DFT results

* tetragonal Be2GeSiBi4 in I-4: LDA+SOC near-Fermi-level density of states (DOS, window half-width ≈ 0.2 eV) 0.102 states/eV per atom
* hexagonal LaAuSb in P6_3/mmc: PBEsol V/N 25.9 A^3/atom; vs expt.: volume 26.13 Å³/atom (295 K, diffraction)